compound; symmetry; system; functional; remark; magnetic moment per atom [Bohr magnetons per atom]; lab value
Mn3TeO6; No. 148; +2% (0001) biaxial strain; mBJ; not the ground state; 1.50; -
CdNiO4; No. 38; -; rev-vdW-DF2; -; 0.04; -
NiRhMnGe; No. 216; -; GGA-PBEsol; -; 1.03; -
RhSr2O2S2; No. 44; +1% (001) biaxial strain; GGA-PBE; -; 0.11; -
NbAlCr2Se6; No. 146; +1.5% equibiaxial strain in (0001), other strain components zero; HSE; -; 0.40; -
FeNaBr4; No. 123; -; GGA-PBEsol; -; 0.00; -
Ge2V2O5; No. 164; -; HSE; -; 0.27; -
RbMnTe2; I-4m2; +3% biaxial strain in the (001) plane, other dimensions held; GGA-PBEsol; -; 1.00; -
Sn2FeMn5; No. 38; -; rev-vdW-DF2; -; 1.28; -
Ni3Fe; Pmmn; -; GGA-PBEsol; -; 1.13; Ni3Fe (Cu3Au type, Pm-3m): saturation moment per atom = 1.2 μB (0 K, ordered state)
KLaCr2O6; P4/mmm; at 8 GPa; r²SCAN; -; 0.40; -
TaCrO4; No. 65; -3% equibiaxial strain in (001), other strain components zero; PBEsol+U; -; 0.50; -
LiNbO3-type FeTiO3; -; +1% (0001) biaxial strain; mBJ; -; 0.00; -
Fe2Ni; P-3m1; -3.6% biaxial strain in the (0001) plane; WC; -; 1.85; -
ordered MnSe0.25Te0.75; No. 99; -0.5% (001) biaxial strain; DFT-LDA; -; 0.00; -
FeMnW4B4; No. 83; -; GGA-PBE; -; 0.38; -
Ni2Cu2N; P4/mmm; +0.8% uniaxial strain along [110]; GGA-PBEsol; -; 0.06; -
RhCo; R-3m; -; GGA-PBEsol; -; 1.15; -
NiCoRu; No. 156; -; rSCAN; -; 0.98; -
FeCoPdNi; Pmmm; -; r²SCAN; -; 1.45; Fe0.25Co0.25Ni0.25Pd0.25 (alloy, Fm-3m): saturation moment per atom = 1.458 μB (50 K, isothermal magnetization curve)
Ni2Ge; P63/mmc; on the lattice of Ni2Si; GGA-PBEsol; -; 0.00; -
TaTiO4; No. 119; -; GGA-PBEsol; -; 0.13; -
FeMnGe; No. 194; -0.5% (0001) biaxial strain; LAK; -; 1.82; -
VLi2P2O8; No. 9; -; r²SCAN; -; 0.08; -